| formula | symmetry | case | method | calculated band gap [eV] | experiment |
|---|---|---|---|---|---|
| Pb$_{2}$SnSe$_{3}$ (lead tin selenide) | Pmmm | under 4.5 GPa pressure | DFT-PBEsol | 0.00 | Pb2SnSe3 (alloy, Fm-3m): band gap = 0.1 eV (film, doped, 2 K, infrared Landau-level magneto-spectroscopy) |